Task: estimate the DFT (PBE) result for SrPbZr2O6 in Pmm2 (at 2.5 GPa).
Answer: longest Sr bond length in the first coordination shell 2.834 Å and relative volume variation -1.952 %

Task: estimate the r2SCAN meta-GGA result for bcc iron (started as bcc).
Answer: cell volume per atom 11.7 Å^3/atom
Experimentally, Fe (Im-3m) has a volume of 11.73 Å³/atom (diffraction).

Q: What does DFT (PBE) give for ordered Sn<sub>0.75</sub>Si<sub>0.25</sub>C in P-43m (+2.4% biaxial strain in the (001) plane)?
A: The static dielectric constant is 14.1.

Q: What does PET-OMat-S (machine-learned potential) give for Ag<sub>3</sub>Hf in Pm-3m?
A: The bulk modulus K is 102 GPa.